Benchmark for Cs2AgBiBr6 (Fm-3m)

C44. Calculations give 7.28 GPa with DFT (PBEsol), 8 GPa with DFT (r2SCAN), 7.11 GPa with optB88-vdW, 7.6 GPa with vdW-DF3-opt2, 8.2 GPa with r2SCAN+D4, 8.3 GPa with r2SCAN+D3, 8.2 GPa with SCAN, 6.3 GPa with B3LYP, 8.5 GPa with r2SCAN+rVV10, 7.1 GPa with AM05, 7.8 GPa with HSE06+D3, 6.9 GPa with PBE0, 7.7 GPa with DFT (LDA) and 6.6 GPa with DFT (PBE). Measurements give 10.1 GPa (single crystal, 293 K, Brillouin light scattering) and 8.56 GPa (single crystal, inelastic X-ray scattering).

Young's modulus. Calculations give 25.3 GPa with DFT (r2SCAN), 25.72 GPa with DFT (PBEsol), 12.2 GPa with revPBE, 19.3 GPa with DFT (PBE), 25.3 GPa with r2SCAN0, 24.6 GPa with PBE+D3, 27 GPa with r2SCAN+D4, 26.7 GPa with optB86b-vdW, 25.5 GPa with HSEsol, 20.8 GPa with hybrid DFT (HSE06), 21 GPa with PBE0, 9.82 GPa with RPBE, 30.4 GPa with DFT (LDA) and 20.7 GPa with vdW-DF2. Experiment gives 22.6 GPa.